Calculated properties

α-cristobalite GeO2 (P41212), Cd substituting for Ge, 12.5% Cd | r2SCANh | calculated widest gap near the Fermi level: 3.006 eV | calculated gap between filled and empty levels: 1.041 eV | net spin moment of the cell: 2 μB | largest spin moment on one atom: 0.465 μB; vs measured: undoped GeO2 (rutile, P42/mnm): band gap 4.68 eV (10 K, optical absorption)
CsRb3K2As2 (No. 156) | r²SCAN | calculated widest gap near the Fermi level: 0.320 eV | calculated gap between filled and empty levels: 0.320 eV
Mg3S2Se (Immm), As substituting for S, 1 in 18 | HSE06 (remark: doubtful: the run may have ended in a false, metastable or unconverged electronic or spin state) | calculated widest gap near the Fermi level: 1.793 eV | calculated gap between filled and empty levels: 0.000 eV
Rb2CrH5 (P4/mmm), Cd substituting for Cr, 1 in 4 | rev-vdW-DF2 (remark: not the ground state; doubtful) | calculated widest gap near the Fermi level: 1.090 eV
CsRbHgTe (No. 216), neutral Rb on the Cs site (Rb_Cs), 32-atom simulation cell | HSE06 | calculated widest gap near the Fermi level: 2.551 eV | calculated gap between filled and empty levels: 2.551 eV
CuB2C8N8, neutral C vacancy (V_C) (site 1 of 3) in a sheet, 19-atom simulation cell | HSE06 | calculated widest gap near the Fermi level: 4.247 eV | calculated gap between filled and empty levels: 4.247 eV | net spin moment of the cell: 3 μB | largest spin moment on one atom: 1.162 μB
In3Ga2As4Sb (No. 8), neutral As vacancy (V_As) (site 3 of 4), 30-atom simulation cell | LDA | calculated widest gap near the Fermi level: 0.396 eV | calculated gap between filled and empty levels: 0.000 eV
HgAsP (No. 156), Bi-for-P substitution (Bi_P), on 1 of 9 sublattice sites | DD-r2SCANH | calculated widest gap near the Fermi level: 0.409 eV | calculated gap between filled and empty levels: 0.409 eV
Sc3InGaN5 (No. 44), Ge-for-In substitution (Ge_In), on 1 of 5 sublattice sites | HSE06 | calculated widest gap near the Fermi level: 2.018 eV | calculated gap between filled and empty levels: 0.000 eV
Ba3CaTe4 (No. 13), Se-for-Te substitution (Se_Te) (next to 4 Ba and 2 Ca), 12.5% Se substitution | HLE17 | calculated widest gap near the Fermi level: 2.446 eV | calculated gap between filled and empty levels: 2.446 eV
BN (No. 187) | vdW-DF2 | calculated widest gap near the Fermi level: 4.462 eV | calculated gap between filled and empty levels: 4.462 eV; vs measured: optical gap 6.04 eV (deep-UV cryogenic micro-photoluminescence of the exciton)
delafossite YCuO2 (R-3m) | DD-RSH-CAM | calculated widest gap near the Fermi level: 4.972 eV | calculated gap between filled and empty levels: 4.972 eV; vs measured: YCuO2 (phase not stated): optical gap 3.5 eV
CsC2O2 (C2/m) | revTPSS | calculated widest gap near the Fermi level: 2.914 eV | calculated gap between filled and empty levels: 2.914 eV
Ca6Sn2O (P-3m1) | mBEEF | calculated widest gap near the Fermi level: 0.242 eV | calculated gap between filled and empty levels: 0.242 eV
In4GaAl3P8 (No. 8) | HISS | calculated widest gap near the Fermi level: 2.345 eV | calculated gap between filled and empty levels: 2.345 eV
wolframite InTaO4, Au-for-In substitution (Au_In), on 1 of 4 sublattice sites | HSE06 | calculated widest gap near the Fermi level: 2.032 eV | calculated gap between filled and empty levels: 1.391 eV
TaPO5 (No. 129) | DD-r2SCANH | calculated widest gap near the Fermi level: 6.721 eV | calculated gap between filled and empty levels: 6.721 eV
PbSnS2 (No. 14), Al-for-Pb substitution (Al_Pb), on 1 of 8 sublattice sites | r2SCAN+rVV10 | calculated widest gap near the Fermi level: 0.595 eV | calculated gap between filled and empty levels: 0.374 eV; vs measured: undoped PbSnS2 (Pnma): optical gap 1.05 eV
Zr3GeO8 (No. 121), Pb-for-Ge substitution (Pb_Ge), on 1 of 4 sublattice sites | PBEsol | calculated widest gap near the Fermi level: 2.811 eV | calculated gap between filled and empty levels: 2.811 eV
double perovskite Ba2YSbO6 (Fm-3m), In substituting for Y, 1 in 4 | HSE06 | calculated widest gap near the Fermi level: 4.597 eV | calculated gap between filled and empty levels: 4.597 eV
Cd8S2Se5Te (No. 8), neutral Te on the Se site (Te_Se) (site 5 of 5), 32-atom simulation cell | HSE06 | calculated widest gap near the Fermi level: 1.222 eV | calculated gap between filled and empty levels: 1.222 eV
TiSnS2Se2 (No. 156) | HISS | calculated widest gap near the Fermi level: 1.082 eV | calculated gap between filled and empty levels: 1.082 eV
Se2Cl (No. 12), Te-for-Se substitution (Te_Se) (3-fold site), on 1 of 24 sublattice sites | HSE06+D3(BJ) | calculated widest gap near the Fermi level: 1.481 eV | calculated gap between filled and empty levels: 1.481 eV
In7P6As (No. 8) | r²SCAN | calculated widest gap near the Fermi level: 0.860 eV | calculated gap between filled and empty levels: 0.860 eV